DFT results

r2SCAN+U predicts that BaPaUO$_6$ [P4/nmm] has a bulk modulus of 149 GPa, a shear modulus of 52 GPa and a Young's modulus of 139 GPa.

r2SCAN+rVV10 predicts that Rb$_5$I$_3$BrCl [Imm2] has a bulk modulus of 14 GPa, a shear modulus of 7 GPa and a Young's modulus of 17 GPa.

r2SCAN+U gives Ba$_2$CoO$_4$ [P2$_1$/c] a bulk modulus of 65 GPa, a shear modulus of 31 GPa and a Young's modulus of 81 GPa.

r²SCAN predicts that GdPaPt$_2$ [Amm2] has a bulk modulus of 133 GPa, a shear modulus of 36 GPa and a Young's modulus of 99 GPa.

PBE gives Hf$_4$ZrTi [P$\bar{6}$m2] a bulk modulus of 106 GPa, a shear modulus of 58 GPa and a Young's modulus of 147 GPa.

r²SCAN gives TlNO2 [Cmc21] a bulk modulus of 15 GPa, a shear modulus of 8 GPa and a Young's modulus of 20 GPa.

r2SCAN+rVV10 gives Ti4Ni2Tl [I4/mmm] a bulk modulus of 133 GPa, a shear modulus of 55 GPa and a Young's modulus of 144 GPa.

r²SCAN gives KAgF$_4$ [C2/m] a bulk modulus of 21 GPa, a shear modulus of 11 GPa and a Young's modulus of 27 GPa.

r²SCAN predicts that MgRu$_4$Sn$_3$ [Im$\bar{3}$m] has a bulk modulus of 189 GPa, a shear modulus of 102 GPa and a Young's modulus of 259 GPa.

r²SCAN gives Mg$_3$Zr$_2$N$_3$ [I4/mmm] a bulk modulus of 119 GPa, a shear modulus of 95 GPa and a Young's modulus of 225 GPa.

r²SCAN predicts that Sc$_2$Pt$_3$Zn [P4/mmm] has a bulk modulus of 162 GPa, a shear modulus of 54 GPa and a Young's modulus of 146 GPa.

r²SCAN predicts that rhombohedral YOF has a bulk modulus of 146 GPa, a shear modulus of 70 GPa and a Young's modulus of 180 GPa.

r²SCAN gives HfO$_2$ [Pca2$_1$] a bulk modulus of 222 GPa, a shear modulus of 119 GPa and a Young's modulus of 302 GPa. As measured, HfO2 (P21/c) has a shear modulus of 109.2 GPa (powder, sonic resonance at room temperature). As measured, HfO2 (PbCl2 type, Pnma) has a bulk modulus of 340 GPa. As measured, HfO2 (monoclinic, P21/c) has a Young's modulus of 240 GPa (298 K).

r²SCAN predicts that Li$_2$BeO$_2$ [Iba2] has a bulk modulus of 105 GPa, a shear modulus of 69 GPa and a Young's modulus of 171 GPa.

r2SCAN+rVV10 gives Tl$_2$CdHfSe$_4$ [I$\bar{4}$2m] a bulk modulus of 32 GPa, a shear modulus of 13 GPa and a Young's modulus of 35 GPa.

r²SCAN predicts that NbIrBe [P$\bar{6}$2m] has a bulk modulus of 246 GPa, a shear modulus of 125 GPa and a Young's modulus of 322 GPa.

r2SCAN+rVV10 gives Cs$_3$Au$_3$SbAs [R3m] a bulk modulus of 22 GPa, a shear modulus of 8 GPa and a Young's modulus of 21 GPa.

PBEsol gives NaRhAs [P2$_1$/c] a bulk modulus of 68 GPa, a shear modulus of 31 GPa and a Young's modulus of 81 GPa.

r²SCAN predicts that SrLaRu$_4$As$_4$ [C2/m] has a bulk modulus of 96 GPa, a shear modulus of 49 GPa and a Young's modulus of 126 GPa.

r²SCAN gives Y$_2$InAs [Cmcm] a bulk modulus of 69 GPa, a shear modulus of 36 GPa and a Young's modulus of 92 GPa.

r2SCAN+U gives FeHPO$_3$ [Pnma] a bulk modulus of 79 GPa, a shear modulus of 48 GPa and a Young's modulus of 120 GPa.

r²SCAN predicts that Nb3B4 [Immm] has a bulk modulus of 284 GPa, a shear modulus of 214 GPa and a Young's modulus of 513 GPa.

r²SCAN gives trigonal Mg$_3$As$_2$ a bulk modulus of 59 GPa, a shear modulus of 26 GPa and a Young's modulus of 69 GPa.

r²SCAN gives TlGaO$_2$ [P2$_1$2$_1$2$_1$] a bulk modulus of 68 GPa, a shear modulus of 26 GPa and a Young's modulus of 69 GPa.